Simulation summary

Compound  Space group  System  Theory  Result  lab value
AuInSi  I4mm  -  PBEsol  heat of formation 0.14 eV per atom  -
CSi3  Cmcm  -  GFN1-xTB (tight binding)  shear modulus (VRH average) 68.92 GPa; Young's modulus (Voigt–Reuss–Hill average) 175.8 GPa; ν (Hill average) 0.276; empirical-model Hv 10.41 GPa; v_L (polycrystal) 9.474 km s⁻¹; transverse acoustic velocity v_T in polycrystalline form 5.274 km s⁻¹  -
CdZnS2  P3m1  -  PBEsol  average electron effective mass 0.15 m₀  -
SrFeF4  Cmc21  -  PBE+U  magnetization M 0.00 μ_B/atom  -
ZrSi7C8  P3m1  -  PBE  V/N 11.2 Å³/atom  -
zinc blende ScN  F-43m  -  PBEsol  total (electronic + ionic) dielectric constant 13.2  ScN (Fm-3m): static permittivity = 29.5 (film, spectroscopic ellipsometry)
ordered Ge0.9Si0.1  R3m  +2.25% shear strain between [1-100] and [0001]  LDA  total energy per atom referenced to zero strain 1.588 meV per atom; shear stress component 1.026 GPa  -
WTeMo2O12  P4  -2.25% biaxial strain in the (100) plane  r2SCAN  c 7.530 Å; calculated density 5.680 g cm⁻³; average nearest-neighbor distance 1.839 Å; shortest Te–neighbor distance in the first coordination shell 1.877 Å; largest Te–ligand distance in the first coordination shell 1.895 Å; ε_zz (z normal to the (100) plane) 1.008 %  -